Q: What does r²SCAN+D3(BJ)-ATM give for the (10-10) surface of K2TiF6 (P-3m1) (9.9 Å film)?
A: The IP is 7.8 eV.

Task: estimate the LDA result for Ag5 W3 (Im-3m, No. 229).
Answer: calculated energy gap 0.0 eV

Task: estimate the MACE-MPA-0 (machine-learned potential) result for a neutral H interstitial defect in C2 Si1 Ta1 (P3m1, No. 156) (36-atom supercell, referenced to the pure elements).
Answer: formation enthalpy 0.4 eV

Q: What does PBE0@PBE give for a 2D slab of Hf1 S1 Se1 (P3m1, No. 156) (N = 4 layers)?
A: The calculated Eg^dir is 3.183 eV.

Task: estimate the optB88-vdW result for Li3FeF6 (P-31m).
Answer: calculated largest spacing between adjacent energy levels near the Fermi level 1.248 eV and calculated energy of the lowest unoccupied state relative to the highest occupied state 1.248 eV

Q: What does PBEsol+D3(BJ) give for substitutional Hg on the Al site (6-fold site) in Al2 Ga2 O8 Si1 (Cm, No. 8) (1 in every 4 substituted) (remark: doubtful: it includes the strain energy of another functional's geometry)?
A: The ΔE_sub is 9.5 eV.

Task: estimate the LDA result for a (11-20)-oriented Mg1 O3 Pb1 surface (R3c, No. 161) (8.1-Å-thick slab) (remark: doubtful: it includes the strain energy of another functional's geometry).
Answer: specific surface energy 1.5 J m⁻²

Q: What does PBE+D3(BJ) give for a neutral Se-on-S antisite (site 2 of 2) in ordered AlSe0.5S0.5 (R3m, No. 160) (simulation box of 32 atoms)?
A: The mean outward NN displacement Δr around the defect is 0.045 Å and the greatest distance moved by any host atom is 0.046 Å.

Q: What does PBE give for a (001)-oriented δ-HfN surface (9.1-Å-thick slab)?
A: The E_vac − EF is 2.3 eV.
As measured, HfN (Fm-3m) has a work function of 3.7 eV.

Q: What does PBEsol give for a (100)-oriented O4 Ti1 V1 surface (Pmn21, No. 31) (5.6-Å-thick slab)?
A: The net spin moment is 0.2 μB/atom.

Q: What does LDA give for a (11-20)-oriented Al2 As1 In1 P2 surface (P3m1, No. 156) (10.0-Å-thick slab) (remark: doubtful: it includes the strain energy of another functional's geometry)?
A: The specific surface energy is 0.9 J m⁻².

Q: What does MACE-MPA-0 (machine-learned potential) give for H7 O1 Zr4 (P-43m, No. 215)?
A: The compression modulus is 152 GPa.

Task: estimate the LDA result for a (010)-oriented Ge1 Ir1 Pt1 Si1 surface (P21/m, No. 11) (3.6-Å-thick slab).
Answer: E_vac − EF 4.8 eV

Q: What does PBEsol give for the (11-20) surface of ZrVWC2 (R3m) (6.2 Å film)?
A: The specific surface energy is 3.1 J m⁻².

Q: What does GFN1-xTB (tight binding) give for a neutral Ti vacancy (site 1 of 3) in Ti3AlO6 (R3) (40-atom cell)?
A: The N(E) within ~0.4 eV of EF is 0.311 states/eV per atom.

Task: estimate the PBEsol result for In3Al2P2As3 (Cm).
Answer: longitudinal sound velocity vl (polycrystalline) 4.928 km/s, polycrystalline transverse sound velocity 2.707 km/s and elastic-constant Debye temperature TD 308.0 K

Task: estimate the r2SCAN result for substitutional In on the Sb site in Hf1 Sb2 Sr1 Te2 (P4mm, No. 99) (1 in every 8 substituted).
Answer: c-axis length 9.424 Å, average distance from the dopant site to its 6 nearest neighbors 3.064 Å and relative change in mean atomic volume 0.837 %

Q: What does mBJ give for Zn3TeN4 (Pmn21)?
A: The calculated energy gap is 1.7 eV.

Q: What does PBEsol give for a (100)-oriented In1 Ni2 Ti2 surface (P42/mnm, No. 136) (6.8-Å-thick slab)?
A: The average distance from each atom to its closest neighbor is 2.457 Å, the distance between the top and bottom atomic planes of the slab is 5.474 Å and the closest atom–atom distance is 2.361 Å.

Q: What does PBE give for a (001)-oriented Fe2 Ru1 surface (Fmmm, No. 69) (18.7-Å-thick slab)?
A: The net spin moment is 1.9 μB/atom.

Q: What does PBEsol give for the (110) surface of MnCo3 (P4/mmm) (3.9 Å film)?
A: The average distance from each atom to its closest neighbor is 2.339 Å, the distance between the top and bottom atomic planes of the slab is 2.111 Å and the closest atom–atom distance is 2.301 Å.

Q: What does r2SCAN give for a neutral vacant Te site (6-fold site) in a sheet of Ge1 In2 Te4 (simulation box of 28 atoms)?
A: The N(E) within ~0.4 eV of EF is 0.240 states/eV per atom.

Task: estimate the PBEsol result for MgCdIn4O8 (F-43m).
Answer: elastic-constant Debye temperature TD 387.0 K

Q: What does HSE06 give for a sheet of SbBr3 (C2/m) (1 layer)?
A: The calculated Eg^dir is 3.393 eV.

Task: estimate the PET-OMAD-S (machine-learned potential) result for a neutral Ru interstitial in marcasite-type RuSb2 (Pnnm) (24-atom cell, Sb-rich).
Answer: formation enthalpy 2.7 eV

Q: What does PBE give for Ba3Zn3P2TeO14 (P321)?
A: The enthalpy of formation is -2.2 eV atom⁻¹.

Task: estimate the LDA result for hcp Ni (P63/mmc).
Answer: N(E) within ~0.2 eV of EF 2.000 states/eV per atom, mean magnitude of the group velocity on the Fermi surface 1.957 10⁵ m/s, spin polarization around the Fermi energy -82.22 % and largest local spin magnetic moment μ_spin 0.636 Bohr magnetons
As measured, Ni (Fm-3m) has an ordered moment of 0.6 μB (for Ni, reduced to saturation at 0 K).

Q: What does PBE give for Al2 In1 N6 Sc2 Y1 (P1, No. 1)?
A: The compression modulus is 142 GPa.

Task: estimate the PBE result for the (11-20) surface of AgAuCd2Sb2 (R3m) (4.7 Å film).
Answer: calculated Eg^dir 1.230 eV

Task: estimate the PBE result for a (100)-cut slab of Ge2 Si4 W3 (~12 Å thick ({112} of the parent tetragonal lattice), outermost Si replaced by Ta).
Answer: E_vac − EF 3.0 eV

Task: estimate the PBE result for HfGeSi4N8 (Pm) (remark: doubtful: it includes the strain energy of another functional's geometry).
Answer: energy relative to the composition-weighted average of GeSi2N4 and HfSi2N4 in their Pm forms 16.02 meV per atom

Q: What does TPSS give for ReMoWO9 (P3m1) (remark: doubtful: it includes the strain energy of another functional's geometry)?
A: The enthalpy of formation is -1.8 eV atom⁻¹.